First-principles data

We ran optB86b-vdW on rocksalt strontium sulfide (uniaxial [001] strain of +0.5%) and found that its hole mass (harmonic mean over directions) is 0.522 m_e, its energy relative to the unstrained cell is 0.215 meV/atom and its uniaxial stress, positive in tension is 0.585 GPa.
We ran DFT (PBEsol) on cubic lithium arsenide (#225) (keeping the Li3Sb lattice) and found that its hole mass (harmonic mean over directions) is 0.356 m_e.
We ran rSCAN on hexagonal lanthanum oxysulfide (under 16 GPa pressure) and found that its hole mass (harmonic mean over directions) is 1.617 m_e.
We ran DFT (PBEsol) on cubic InB3N4 (#215) (remark: doubtful) and found that its hole mass (harmonic mean over directions) is 1.042 m_e.
When rhombohedral rubidium dichloroiodide (#166) (keeping the CsICl2 lattice) is calculated with DFT (r2SCAN), the hole mass (harmonic mean over directions) is 1.522 m_e.
When wurtzite aluminum antimonide is calculated with DFT (PBEsol), the hole mass (harmonic mean over directions) is 0.210 m_e, the shear modulus (Hill average) is 28.51 GPa, the Young's modulus (Hill average) is 72.71 GPa, the elastic constant C11 is 95.94 GPa and the elastic constant C12 is 37.13 GPa. In the lab, AlSb (F-43m) shows a hole mass of 0.4 m_e (mean value), a shear modulus of 31.9 GPa and a Young's modulus of 83 GPa (polycrystal, 298 K).
When trigonal CaZn2P2 (#164) is calculated with DFT (r2SCAN), the hole mass (harmonic mean over directions) is 0.242 m_e.
We ran RPBE on tetragonal SnSiO4 (#82) (keeping the GeSiO4 lattice) (remark: doubtful) and found that its hole mass (harmonic mean over directions) is 3.210 m_e.